DFT results

With PBE+D3(BJ), we obtain for the (11-20) surface of ZnHgSSe (space group P3m1) (4.1 Å film) a valence band maximum below the vacuum level of 5.98 eV.

With HSE06+D3(BJ), we obtain for a 2D sheet of rhombohedral antimony selenide (1 monolayer) a valence band maximum below the vacuum level of 5.73 eV. Measurements on Sb2Se3 (orthorhombic, Pbnm setting, Pnma) find an ionisation energy of 5.13 eV ((100) face, XPS valence band edge and secondary electron cut-off).

Calculations on a 2D sheet of monoclinic Mo3S3Se7W2 (space group Cm) (N = 2 layers) with rVV10 (remark: doubtful) yield a valence band maximum below the vacuum level of 5.38 eV.

With RPBE, we obtain for a (100) slab of orthorhombic GeSi3Sn2 (space group Imm2) (slab thickness 4.2 Å, H-passivated) a valence band maximum below the vacuum level of 4.78 eV.

Calculations on a (100) slab of tetragonal O6PbSrTiZr (space group I-4) (11.4 Å slab) with r²SCAN yield a valence band maximum below the vacuum level of 6.04 eV.

Calculations on a (001) slab of gamma-lithium aluminate (4.7 Å slab) with GGA-PBEsol yield a valence band maximum below the vacuum level of 6.11 eV.

Calculations on a (11-20) slab of trigonal InAl2As3 (indium aluminum arsenide) (space group P3m1) (6.2 Å slab) with GGA-PBE yield a valence band maximum below the vacuum level of 5.21 eV.

Calculations on a 2D sheet of orthorhombic ordered GeS0.5Se0.5 (space group Pmc21) (1 monolayer) with GGA-PBE yield a valence band maximum below the vacuum level of 4.60 eV. When GeS0.5Se0.5 (alloy, Pnma) is measured, the ionisation energy is 5.6 eV (XPS).

Calculations on a (110) slab of tetragonal BrFNa2 (space group P4/mmm) (8.4 Å slab) with HSE06@PBE yield a valence band maximum below the vacuum level of 7.89 eV.

With GGA-PBE, we obtain for the (010) surface of MgCdZnO3 (space group Cm) (10.0 Å film) a valence band maximum below the vacuum level of 5.65 eV.

With RPBE, we obtain for a (100) slab of rutile germanium dioxide (space group P42/mnm) (6.7 Å slab) a valence band maximum below the vacuum level of 8.33 eV.

Calculations on the (010) surface of Cd5HgS6 (space group Cm) (18.9 Å film) with LDA yield a valence band maximum below the vacuum level of 5.89 eV.

Calculations on a (11-20) slab of CuPt-ordered In0.5Ga0.5Sb (9.1 Å slab) with PBE+D3 yield a valence band maximum below the vacuum level of 4.59 eV.

With r2SCAN+D3(BJ)-ATM, we obtain for the (100) surface of BaScO2I (space group Cmcm) (9.1 Å film) a valence band maximum below the vacuum level of 4.48 eV.

Calculations on a sheet of In5GaTe3Se3 with LDA (remark: doubtful) yield a valence band maximum below the vacuum level of 5.78 eV.

With RPBE+D3, we obtain for a (10-10) slab of trigonal Al3AsIn3P3Sb2 (space group P31m) (18.9 Å slab) a valence band maximum below the vacuum level of 4.35 eV.